Computed values

hexagonal cobalt monoxide | r2SCAN+U | maximum local magnetic moment: 2.46 μ_B | net magnetization: 0.00 T | FM stabilisation energy against the most favourable competing order: -56 meV per magnetic atom; vs observed: CoO (NaCl type, Fm-3m): ordered moment 3.8 μB (for Co, extrapolated to 0 K)
tetragonal Ag₂AuPd [P4/mmm, no. 123] | anisotropic Eliashberg theory in PBEsol | anisotropic Eliashberg Tc: 0.0 K
orthorhombic Rb₂Te₄Zn₃ [C222, no. 21] | HSE06 with spin-orbit coupling | fraction of the CBM spin texture along a single axis (HSE06): 52 % | spin splitting at the bottom of the conduction band with the HSE06 hybrid functional: 1 meV | HSE06 band-gap energy (SOC included): 1.88 eV | VBM spin splitting (HSE06): 1 meV | CBM Rashba splitting coefficient calculated with HSE06: 0.17 eV Å | αR (VBM, HSE06): 0.09 eV Å
orthorhombic copper germanium sulfide [Cmc2₁, no. 36] | HSE06 | ΔEf: -0.4 eV atom⁻¹; vs observed: Cu2GeS3 (Cc): formation enthalpy -213.7 kJ/mol (298 K, EMF with Cu4RbCl3I2 solid electrolyte)